How well do first-principles methods describe TbCo3B2 (P6/mmm)?

Lattice constant c. Calculations give 2.971 Å with DFT (PBEsol). Experiment gives 3.01 Å (diffraction), 3.005 Å (298 K) and 3.011 Å (298 K).

Lattice constant a. Calculations give 4.929 Å with DFT (PBEsol). Experiment gives 5.053 Å (298 K), 5.048 Å (298 K), 5.052 Å (220 K) and 5.05 Å (298 K).

Volume. Calculations give 10.67 Å³/atom with r²SCAN+rVV10 and 10.72 Å³/atom with DFT (r2SCAN). In the lab it is 11.07 Å³/atom (diffraction).